Simulation summary

ordered Mg0.2Zn0.8S0.2Se0.8 (R3m) was studied in PET-OMat-S (machine-learned potential) (remark: without LO-TO splitting), where its highest optical phonon frequency at Γ equals 326 cm^-1. Within DFT (PBEsol), the (11-20) face of niobium monophosphide (P-6m2) (film thickness 6.6 Å) is found to have a vacuum work function of 4.11 eV. The (110) face of ordered PbS0.5Se0.5 (P4/mmm) (film thickness 9.0 Å) was studied in DFT (r2SCAN), where its electron affinity (EA) equals 3.50 eV. The (0001) face of 4H-metallic silver (film thickness 4.7 Å) was studied in LDA (VWN), where its calculated bandgap energy equals 0.00 eV. In experiments on bulk Ag (Fm-3m), the band gap is 0 eV (a metal, no gap). The (101) surface of W2B (I4/mcm) (5.4 Å film) was studied in DFT (PBEsol), where its avg. NN distance rNN equals 2.286 angstrom, its film thickness t from the outermost nuclear positions equals 3.812 angstrom and its minimum nearest-neighbour distance equals 2.267 angstrom. A neutral tantalum interstitial in ordered Ta0.5Nb0.5SiC2 (P3m1) (32-atom cell, μi = μi(pure element)) was studied in DFT (PBEsol), where its energy of formation equals 1.44 eV. Within DFT (PBEsol), the (10-11) face of t-tellurium (film thickness 18.9 Å) (remark: doubtful: the cells may differ in a second way, such as a distortion that only some of them made, so their differences needn't come from the stated change) is found to have a specific surface energy of 0.31 J/m². Zirconium substituting for hafnium (next to 2 C and 4 N) in Hf4CN3 (Cmmm) (6.25% Zr-doped) was studied in DFT (r2SCAN), where its a equals 6.434 angstrom, its lattice constant b equals 9.094 angstrom, its lattice parameter c equals 3.217 angstrom, its mean dopant–neighbour distance over the 6 closest atoms equals 2.304 angstrom and its relative variation of the volume per atom equals 0.343 %. Within DFT (PBE), a slab cut parallel to the (10-10) plane of gallium mononitride (~11 Å thick, outermost Ga replaced by Sc) is found to have an IP of 3.50 eV. Within DFT (PBEsol), a neutral titanium-site vacancy in Ti3Se4 (P63/m) (28-atom supercell) is found to have a mean outward relaxation of the nearest neighbours around the defect of -0.029 angstrom and a largest host-atom relaxation distance of 0.086 angstrom. Within DFT (r2SCAN), ordered Na2Mo0.5W0.5O4 (F-43m) (remark: doubtful: it includes the strain energy of another functional's geometry) is found to have a formation energy of -2.31 eV atom⁻¹. ε-tantalum(III) nitride (P-62m) was studied in DFT (PBE), where its atomic volume equals 11.5 Å³/atom. As measured, TaN (P-62m) has a volume of 11.34 Å³/atom (diffraction). Iron substituting for gallium in wurtzite gallium monoarsenide (12.5% Fe-doped) was studied in DFT (PBEsol) (remark: doubtful: the moment doesn't fit the electron count, so bands are partly filled on this k-mesh), where its total spin moment per cell equals 3.123 Bohr magnetons and its highest spin moment of any atom equals 2.616 Bohr magnetons. Sn substituting for Mo in TiMoN2 (P-6m2) (12.5% Sn) was studied in DFT (r2SCAN), where its mean density of states in a window of roughly ±0.4 eV centred on EF equals 0.463 states/eV per atom. Pb3ZrHfSnO9 (Pm) was studied in DFT (r2SCAN), where its formation energy equals -2.42 eV atom⁻¹. ordered Al0.25Ga0.75 (Pm-3m) was studied in revPBE, where its mean density of states in a window of roughly ±0.4 eV centred on EF equals 0.396 states/eV per atom.